PBEsol on HSE06 bands+SOC gives rock-salt CaTe (Fm-3m) ((001) plane strained biaxially by -1%) a one-third of the trace of the electron mobility tensor at 300 K of 103.5 cm²/(V s), an average electron mobility in the strained plane at 300 K of 103.7 cm²/(V s), a μ_n (300 K, normal to strain plane) of 103.2 cm²/(V s), a directionally averaged hole mobility at 300 K of 86.11 cm²/(V s), a mean μ_p within the strained plane at T = 300 K of 88.29 cm²/(V s) and a component of the hole mobility tensor normal to the strained plane at 300 K of 81.74 cm²/(V s).

PBEsol on HSE06 bands+SOC gives magnesium silicide (Mg2Si) (Fm-3m) a one-third of the trace of the electron mobility tensor at 300 K of 518.3 cm²/(V s), an electron mobility parallel to the applied stress at 300 K of 518.3 cm²/(V s), an average μ_e perpendicular to the stress direction at T = 300 K of 518.3 cm²/(V s), a directionally averaged hole mobility at 300 K of 156.5 cm²/(V s), a 300 K mobility of holes in the loading direction of 156.5 cm²/(V s) and a 300 K mobility of holes averaged over directions perpendicular to the stress of 156.5 cm²/(V s). In experiments on it, the electron mobility is 400 cm²/(V s) (antifluorite) and the hole mobility is 65 cm²/(V s) (300 K, Hall mobility).

PBEsol on HSE06 bands+SOC gives 1T-SnS2 (P = 0.5 GPa) a one-third of the trace of the electron mobility tensor at 300 K of 87.06 cm²/(V s), an electron mobility perpendicular to the c axis at 300 K of 89.03 cm²/(V s), a mobility of electrons parallel to the c axis at T = 300 K of 83.11 cm²/(V s), a directionally averaged hole mobility at 300 K of 22.31 cm²/(V s), a mobility of holes parallel to the basal plane at T = 300 K of 7.447 cm²/(V s) and a hole mobility μ_h along [001] at 300 K of 52.02 cm²/(V s). In the lab, SnS2 (P-3m1) shows an electron mobility of 18 cm²/(V s) (Hall mobility, n-type). In the lab, SnS2 (P-3m1) at ambient pressure shows an electron mobility of 50 cm²/(V s) (single crystal) and an electron mobility of 51.5 cm²/(V s) (295 K, Hall mobility, highest value in a review's table).

PBEsol on HSE06 bands+SOC gives InB3N4 (P-43m) a one-third of the trace of the electron mobility tensor at 300 K of 85.35 cm²/(V s), an average electron mobility in the strained plane at 300 K of 85.35 cm²/(V s) and a μ_n (300 K, normal to strain plane) of 85.35 cm²/(V s).